Computed values

In2SeS (P3m1), sheet, 1 layer
functional: r2SCAN+D3(BJ)
remark: doubtful: it includes the strain energy of another functional's geometry
heat of formation: -0.66 eV atom⁻¹

MnP-type platinum silicide
functional: DFT-PBE
remark: doubtful: it includes the strain energy of another functional's geometry
heat of formation: -0.66 eV atom⁻¹
experiment: formation enthalpy -120 kJ/mol (298.15 K)